Calculated properties

HISS run on SrCu4Ga4 [I4/m, #87] finished: calculated E_g = 0.00 eV
HSE06 run on CoAgCu4 [P4mm, #99], (110) facet, film thickness 7.3 Å finished: total magnetic moment per atom = 0.33 μB per atom
PBEsol run on BaGeAs [P-6m2, #187] finished: B_0 = 45 GPa
r2SCAN run on Mg2SeTe [P4/mmm, #123], Sb_Te, 1 of 8 replaced finished: substitution energy E_sub = 2.32 eV
PET-OMAD-S+D3(BJ) (machine-learned potential) run on Cu2CdO4 [I41/a, #88], Hg_Cd, 1 of 4 replaced finished: substitution energy E_sub = 1.81 eV
r2SCAN run on potassium manganese chloride [P-1, #2] finished: a-axis lattice constant = 5.919 angstrom, b = 7.550 angstrom, cell parameter along the c axis = 8.140 angstrom
r2SCAN run on CuNiO2 [C2/m, #12], (100) facet, film thickness 12.1 Å (remark: doubtful) finished: average nearest-neighbor distance = 1.981 angstrom, separation of the film's two opposite outermost atomic planes = 10.16 angstrom, shortest interatomic distance d_min = 1.959 angstrom
r2SCAN run on Ca4Au5In [P4/mmm, #123] finished: volume = 22.8 A^3/atom
HSE06 run on WPd3 [Pmmn, #59], (100) facet, film thickness 9.0 Å finished: vacuum work function = 5.09 eV
r2SCAN run on YAgS2 [P3m1, #156], Cd_Ag, 1 of 9 replaced finished: substitution energy E_sub = 0.89 eV
r2SCAN run on Ga6PSb5 [Pm, #6], V_Sb^0 (site 1 of 5), 24-site supercell finished: density of states within about 0.4 eV of the Fermi energy = 0.272 states/eV per atom
PET-OMAD-S (machine-learned potential) run on Mg2Rh [Cmcm, #63], (001) facet, film thickness 13.4 Å finished: surface energy γ = 0.83 J m-2
LDA run on Ga2AlP3 [C2], (100) surface, 17.3 Å film finished: ionization potential = 5.59 eV
LMBJ run on wurtzite indium phosphide [P63mc, #186], Sb_P, x_Sb = 12.5% finished: calculated width of the largest electronic gap close to E_F = 1.042 eV, calculated ε(lowest unoccupied) − ε(highest occupied) = 1.042 eV [lab value: InP (P63mc): band gap 1.42 eV (nanostructure, 300 K, photoluminescence)]
PBEsol+SOC run on D03-ordered triiron aluminide finished: density of states within about 0.4 eV of the Fermi energy = 0.999 states/eV per atom, maximum atom-resolved spin moment = 2.394 Bohr magnetons, max. abs. orbital moment on a single atom = 0.073 Bohr magnetons [lab value: ordered moment 2.2 μB (for Fe, Fe_I site with eight Fe neighbours, ordered compound)]
r2SCAN run on CaCuO2 [Cmmm], (110) surface, 18.9 Å film finished: density of states within about 0.2 eV of the Fermi energy = 0.424 states/eV per atom
HSE06 run on La2Cr2CSi2 [I4/mmm, #139], V_Cr^0, 35-site supercell finished: density of states within about 0.4 eV of the Fermi energy = 0.359 states/eV per atom
PET-OMAD-S (machine-learned potential) run on Ta5W4Mo [P4/mmm, #123] finished: lowest zone-centre optic mode frequency (negative when imaginary) = 37.66 cm-1
PBEsol run on SrPd4Ag [F-43m, #216], Ba_Sr, 1 of 4 replaced finished: substitution energy E_sub = 0.51 eV
PET-OMAD-S (machine-learned potential) run on ZrHfSi2Bi2 [P4mm, #99] finished: volume = 20.8 A^3/atom
HSEsol run on SrIrSi [P4/nmm, #129], (100) facet, film thickness 10.2 Å finished: calculated E_g = 0.00 eV
HSE06 run on AuCu3Sn2Bi2 [P3m1] finished: density of states within about 0.4 eV of the Fermi energy = 0.363 states/eV per atom
HSE06 run on ScGe3 [P63/mmc] finished: calculated E_g = 0.00 eV
PBEsol run on half-Heusler MnRhSb, (110) facet, film thickness 8.5 Å finished: total magnetic moment per atom = 1.26 μB per atom
HISS run on LaPd4Sn6 [I-42m, #121], (001) facet, film thickness 15.0 Å finished: vacuum work function = 4.47 eV
BEEF-vdW run on Pt5Se9Te [Cm, #8] finished: density of states within about 0.4 eV of the Fermi energy = 0.294 states/eV per atom
HSE12 run on Ba2LaNbO6 [C2/m, #12] finished: calculated width of the largest electronic gap close to E_F = 5.102 eV, calculated ε(lowest unoccupied) − ε(highest occupied) = 5.102 eV
HSE06 run on FrZnAs [P63/mmc, #194] finished: calculated width of the largest electronic gap close to E_F = 0.684 eV, calculated ε(lowest unoccupied) − ε(highest occupied) = 0.684 eV
optPBE-vdW run on Ti4Mo3 [Cm], (010) surface, 7.9 Å film finished: density of states within about 0.2 eV of the Fermi energy = 1.276 states/eV per atom
PBEsol run on NaZr2AsTe2 [R-3m, #166], (11-20) facet, film thickness 7.9 Å finished: density of states within about 0.2 eV of the Fermi energy = 0.458 states/eV per atom
r2SCAN+D3(BJ)-ATM run on Sr2Pd4As3 [I-4m2, #119], (100) facet, film thickness 4.3 Å finished: vacuum work function = 3.82 eV
PET-OMat-S (machine-learned potential) run on Sc2PBi [P63/mmc, #194], Sn_Bi, 1 of 8 replaced finished: substitution energy E_sub = 0.02 eV